Calculated properties

Formula & Symmetry & Case & Method & Remark & Result & experiment \\
\hline
W₄Ta₃ & I4mm, no. 107 & - & MACE-MPA-0 (machine-learned potential) & - & elastic stiffness constant C11 322.5 GPa; elastic stiffness constant C12 202.8 GPa; elastic stiffness constant C13 159.2 GPa; elastic stiffness constant C33 376.6 GPa; elastic stiffness constant C44 24.95 GPa & - \\
one-dimensional long-period superstructure PdCu₃ & P4/mmm, no. 123 & at 3 GPa & MEAM (force field) & - & volume per atom 11.8 Å^3/atom & PdCu3 (P4mm) at ambient pressure: volume 12.61 Å³/atom (diffraction) \\
quartz (silicon dioxide) & P3₂21, no. 154 & - & MS2 & - & calculated energy band gap 6.10 eV & band gap 9.0 eV (quartz, approximate) \\
PdPtGeSi & Pm, no. 6 & at 7.5 GPa & PET-OMAD-S (machine-learned potential) & - & volume per atom 14.7 Å^3/atom & - \\
Ge₃N₂P₂ & Pm, no. 6 & -1% biaxial strain in the (001) plane & DFT-PBE & doubtful & total energy per atom referenced to zero strain 2.024 meV per atom & - \\
YHF & F-43m & at 4 GPa & MACE-MPA-0 (machine-learned potential) & without LO-TO splitting & highest Γ-point phonon frequency 894 cm-1 & - \\
β-molybdenum digermanide & - & - & PET-OMat-S (machine-learned potential) & - & volume per atom 15.4 Å^3/atom & MoGe2 (Pnma): volume 15.65 Å³/atom (diffraction) \\
SnGe₃Si₂N₈ & Pm, no. 6 & - & DFT-PBE & - & conduction-band effective mass 0.29 m_e & - \\
PbGeP₂ & P3m1, no. 156 & - & PBE+D3(BJ) & doubtful: the cell is unstable against strain in DFT & elastic stiffness constant C11 88.99 GPa; elastic stiffness constant C12 24.79 GPa; elastic stiffness constant C13 7.04 GPa; elastic stiffness constant C33 40.45 GPa; elastic stiffness constant C44 -7.72 GPa & - \\
Pt₃NiGe₂Si₂ & Pm, no. 6 & +1.5% biaxial strain in the (001) plane & DFT-PBEsol & - & cell length a 5.661 Å; b lattice parameter 3.617 Å; c lattice constant 5.858 Å; mass per unit volume 11.70 g/cm³; mean nearest-neighbour (NN) spacing 2.413 Å; min. Pt–1NN distance 2.432 Å & - \\
In₅Al₂PAs₆ & Imm2, no. 44 & - & PET-OMAD-S+D3(BJ) (machine-learned potential) & - & volume per atom 25.4 Å^3/atom & - \\
lanthanum scandate & P3m1, no. 156 & - & DFT-PBE & - & conduction-band effective mass 1.04 m_e & - \\
gamma-C2S & Pnma, no. 62 & -3% biaxial strain in the (001) plane & DFT (r2SCAN) & - & volume per atom 13.3 Å^3/atom & unstrained Ca2SiO4 (Pnma): volume 13.72 Å³/atom (diffraction) \\
BaSr₃V₂O₈ & Cm, no. 8 & - & PBE+U & - & maximum local spin moment 0.970 Bohr magnetons & - \\
TiCoSi & Pnma & +2.4% shear strain between [100] and [010] & DFT-PBEsol & - & N(E) within ~0.4 eV of EF 0.766 states/eV per atom; total energy per atom referenced to zero strain 3.076 meV per atom; stress in shear 3.230 GPa & - \\
MgZnHfSnO6 & R3 & +2.4% uniaxial strain along [0001] & DFT (r2SCAN) & - & total energy per atom referenced to zero strain 4.190 meV per atom; uniaxial stress (tension positive) 5.232 GPa & - \\
Al3As2Sb & P3m1 & - & PBEsol+D3(BJ) & - & harmonic average of the effective mass of holes over crystal directions 0.226 m_e & - \\
PZT 60/40 & R3m, no. 160 & - & DFT (LDA) & doubtful & harmonic average of the effective mass of holes over crystal directions 0.745 m_e & - \\
K₂Ti₄Cr₂O₁₃ & C2/m, no. 12 & - & PBE+U & - & formation enthalpy -2.89 eV atom⁻¹ & - \\
CuGaW₂O₈ & P2, no. 3 & +0.5% biaxial strain in the (010) plane & PET-OMat-S+D3(BJ) (machine-learned potential) & - & volume per atom 11.1 Å^3/atom & - \\
Si₃Fe & Fm3̄m, no. 225 & - & DFT (r2SCAN) & - & volume per atom 11.9 Å^3/atom & - \\
Ge₅S₂Se₃ & C2/m, no. 12 & at 0.5 GPa & DFT (r2SCAN) & - & cell length a 12.93 Å; b lattice parameter 3.902 Å; c lattice constant 9.540 Å; mass per unit volume 5.265 g/cm³; mean nearest-neighbour (NN) spacing 2.718 Å; min. S–1NN distance 2.690 Å & - \\
Sn₂GeSi₅ & Cmm2, no. 35 & - & DFT (r2SCAN) & - & formation enthalpy 0.11 eV atom⁻¹ & - \\
Ge₃Si₃N₈ & Pm, no. 6 & - & DFT (r2SCAN) & - & calculated minimum direct band gap 3.970 eV & - \\
PdRu3Si4 & Amm2 & - & DFT-PBE & doubtful: it includes the strain energy of another functional's geometry & formation enthalpy -0.44 eV atom⁻¹ & - \\
IrAg₃N & Pm3̄m, no. 221 & - & SevenNet-0 (machine-learned potential) & - & minimum optical phonon frequency ω_min at the Γ point (imaginary modes negative) 50.38 cm-1 & - \\
NiCuAl & F-43m & - & EAM (force field) & - & minimum optical phonon frequency ω_min at the Γ point (imaginary modes negative) 191.5 cm-1 & - \\
Ti₂NbTa₂C₅ & C2/m, no. 12 & +2.25% biaxial strain in the (100) plane & SevenNet-0 (machine-learned potential) & - & total energy per atom referenced to zero strain 14.90 meV per atom; half-trace of the in-plane stress tensor (compression negative) 9.685 GPa & - \\
cubic BaZrO3 & Pm-3m & -1% biaxial strain in the (110) plane & PBE0 & - & calculated energy band gap 5.43 eV & unstrained BaZrO3 (perovskite, Pm-3m): band gap 5.0 eV (powder, optical spectroscopy) \\
Hf₂Ag & Cmcm, no. 63 & - & MS2 & doubtful: it includes the strain energy of another functional's geometry & formation enthalpy 0.08 eV atom⁻¹ & - \\
NiAs-type nickel bismuthide & - & +2% uniaxial strain along [0001] & DFT (r2SCAN) & - & minimum optical phonon frequency ω_min at the Γ point (imaginary modes negative) 92.51 cm-1 & - \\
cubic Laves phase HfNi₂ & - & - & vdW-DF-cx & - & volume per atom 13.4 Å^3/atom & volume 13.72 Å³/atom (diffraction) \\